DFT results

Formula	Space group	Method	Volume per atom [Å3/atom]	measured
Co3Cu	Pm-3m	MACE-MPA-0 (machine-learned potential)	11.2	-
ZrTiSi4	Pm	SevenNet-0 (machine-learned potential)	15.7	-
fcc Ag	-	PBE	18.0	volume 17.05 Å³/atom (293 K, diffraction)
α-quartz GeO$_{2}$	P3$_{1}$21, No. 152	MACE-MPA-0 (machine-learned potential)	14.4	volume 13.54 Å³/atom (298 K, diffraction)
orthorhombic ordered Sn$_{0.5}$Si$_{0.5}$O$_{2}$	C222$_{1}$, No. 20	MACE-MPA-0 (machine-learned potential)	17.9	-
trigonal GaAlNAs	P3m1, No. 156	PET-OMat-S (machine-learned potential)	16.5	-
InGaSc2Al4O12	P-1	PBE	10.8	-
orthorhombic In$_{2}$GaAlP$_{4}$	Pmm2, No. 25	PBE+D3	23.2	-